Calculated properties

Within PET-OMat-S (machine-learned potential), InAlGa₂S₆ [Cm] (+0.75% uniaxial strain along [010]) is found to have a V/N of 20.9 Å3/atom.
tetragonal hafnium oxide (+1% biaxial strain in the (001) plane) was studied in PBEsol, where its lattice strain Δd/d0 of the (001) planes equals -0.393 %.
Within SevenNet-0 (machine-learned potential), In3GaSb4 [P-43m] is found to have a lowest ω_opt(Γ) (< 0 if imaginary) of 48.35 cm^-1.
HfZrTi₂Mo₈ [P3m1] was studied in PET-OMat-S (machine-learned potential), where its formation energy from the elements equals -0.05 eV per atom.
Within PBE, TiSiO4 [F-43m] (remark: doubtful) is found to have a hole effective mass (harmonic mean over directions) of 1.661 m_0.
Within GFN1-xTB (tight binding), W₂MoS₃Se₃ [Cm] is found to have a V/N of 18.0 Å3/atom.
Within PBE, Ba₂BiTaO₆ [P4/mmm] (at 12 GPa) is found to have a V/N of 15.0 Å3/atom.
anhydrite II (calcium sulfate) was studied in r2SCAN, where its V/N equals 12.7 Å3/atom. As measured, it has a volume of 12.72 Å³/atom (diffraction).
Within PBEsol, Ca₃AsPO₈ [R3m] (+3% uniaxial strain along [11-20], other dimensions held) is found to have a total energy per atom referenced to zero strain of 3.764 meV atom⁻¹ and an axial stress under uniaxial loading (tensile positive) of 3.787 GPa.
Within PET-OMAD-S (machine-learned potential), InBSb₂ [R3m] (at 4.5 GPa) is found to have a V/N of 23.2 Å3/atom.
Within r2SCAN, Rb₄Ni₃ZnF₁₂ [Im3̄m] is found to have a largest local spin magnetic moment μ_spin of 1.760 μ_B.
Al₂GaN₃ [Cm] was studied in PET-OMAD-S (machine-learned potential), where its V/N equals 10.8 Å3/atom.